Computed values

Within r²SCAN, CaCu5-type lanthanum pentanickel is found to have an isotropic shear modulus of 62.4 GPa, an effective isotropic Poisson ratio of 0.315, a C<sub>11</sub> of 217 GPa, a C<sub>12</sub> of 116 GPa, a C<sub>13</sub> of 96.5 GPa and a C<sub>33</sub> of 282 GPa. When LaNi5 (P6/mmm) is measured, the shear modulus is 62.34 GPa (polycrystal, 0 K, resonant ultrasound), the Poisson's ratio is 0.31 (ultrasound), the C11 is 190 GPa (hexagonal), the C12 is 96.9 GPa (hexagonal), the C13 is 84.8 GPa (hexagonal) and the C33 is 230 GPa (hexagonal).

TbIG garnet was studied in rVV10, where its isotropic shear modulus equals 66.7 GPa, its E (polycrystalline average) equals 175 GPa, its effective isotropic Poisson ratio equals 0.309, its C<sub>11</sub> equals 243 GPa, its C<sub>12</sub> equals 107 GPa and its C<sub>13</sub> equals 107 GPa.